[perturbation theory (r2SCAN)] orthorhombic tetraindium triselenide in Pnnm, temperature: 600, bands: hse06, carriers: electrons, doping: 19: clamped-ion permittivity ε∞ used for AMSET transport calculations = 13.0
[r2SCAN meta-GGA] cubic Hf2GeN4 in Fd-3m, (111) surface plane: specific surface energy = 1.83 J/m²
[r2SCAN meta-GGA] monoclinic Ni3PtSi4 in P21/m: E_form = -0.53 eV atom⁻¹
[r2SCAN meta-GGA] AlBO3 in P6322: εs = 8.5
[G₀W₀@r2SCAN (with r2SCAN's spin-orbit coupling added)] MgNb2O4 in R3m: computed minimum direct band gap (G0W0+SOC) = 1.18 eV, computed G₀W₀+SOC gap difference Eg(direct) − Eg(fundamental) = 0.00 eV
[r2SCAN meta-GGA] orthorhombic Sc3SiSe2 in Immm: electron-phonon resistivity at 300 K = 19.2 uOhm cm
[r2SCAN+rVV10, harmonic] SiSF8 in Cmm2 (remark: relaxed again to a volume 12% smaller than its try's): lowest zone-centre optical mode frequency calculated with r2SCAN (negative if imaginary) = 12 cm⁻¹, r2SCAN wavenumber of the highest optical mode at Γ excluding the non-analytical term = 1012 cm⁻¹, r2SCAN minimum phonon frequency ω_min over cell-doubling modes (< 0 if imaginary) = -46 cm⁻¹, r2SCAN most negative phonon frequency (0 if no imaginary modes) = -46 cm⁻¹, highest phonon frequency calculated with r2SCAN = 1046 cm⁻¹
[derived from AMSET without the carriers' screening of phonons (r2SCAN's bands fitted to HSE06's, with spin-orbit coupling), and from the phonons' Boltzmann equation (r2SCAN)] cubic ThIrSb in F-43m, temperature: 300: p-type zT_max at 900 K with κ_lat extrapolated from 300 K = 3.38
[r2SCAN+rVV10] hexagonal silicon phosphide in P63/mmc: density = 2.38 g/cc, energy above the convex hull of competing phases = 6 meV atom⁻¹, cohesive energy (E_coh) = 4.35 eV atom⁻¹; vs observed: SiP (Cmc21): density 2.4 g/cm³ (powder)
[HSE06 hybrid DFT] zinc-blende gallium(III) arsenide in F-43m: ω_max(Γ) in HSE06 without LO-TO splitting = 268 cm⁻¹, HSE06 integrated intensity of the strongest infrared band = 385 km/mol per formula unit, volume-normalized sum of all IR mode intensities calculated with HSE06 = 8.39 km/mol per Å³, HSE06-calculated ratio of the strongest infrared line's strength to the summed strength of all lines = 100 %, wavenumber of the most intense infrared band calculated with HSE06 = 268 cm⁻¹; vs observed: highest zone-centre phonon 268.2 cm⁻¹ (far-infrared ellipsometry)
[r2SCAN+rVV10] orthorhombic In3Ir5S12 in Imma: E_form = -0.58 eV atom⁻¹
[r2SCAN meta-GGA] orthorhombic LuBiCl6 in Amm2: E_form = -1.82 eV atom⁻¹
[r2SCAN, for the best-conducting or the mean polarisation] monoclinic Hg2TeF5 in C2, wavelength: 633, thickness: 10: energy ħω_pl of the lowest plasma resonance (highest-conductivity or mean polarisation) = 1.99 eV, photon energy for an interband contribution of 1 to the imaginary permittivity (light polarized along the best-conducting direction or polarization-averaged) = 3.52 eV
[AMSET without the carriers' screening of phonons (r2SCAN's bands fitted to HSE06's, with spin-orbit coupling)] HgIn2Te4 in P-42c, temperature: 600, bands: hse06, carriers: holes, doping: 19: p-type Seebeck coefficient S (10¹⁹ cm⁻³, 600 K, AMSET) = 411 uV/K, maximum p-type power factor at 600 K from AMSET = 12.0 μW/(cm K²), p-type PF_max (AMSET, best axis, 600 K) = 13.1 μW/(cm K²), p-type power factor anisotropy at 600 K (AMSET, best-axis peak over worst-axis value at the same doping) = 1.4, maximum p-type thermoelectric figure of merit at 600 K (assumed κL) = 0.53
[r2SCAN+rVV10] triclinic As2O2Se in P1: average volume per atom = 20.1 Å³ per atom
[r2SCAN+rVV10] rhombohedral TiSnGe2Se6 in R3: computed offset of the lowest direct gap above the band gap Eg in a free-standing single layer = 0.13 eV, ionisation energy of a free-standing layer = 5.41 eV, work function difference ΔΦ between the two faces of a free-standing layer = 0.00 eV, computed band gap increase from bulk to freestanding monolayer = 0.10 eV, net magnetic moment per unit area of a freestanding monolayer = 0 μB per nm²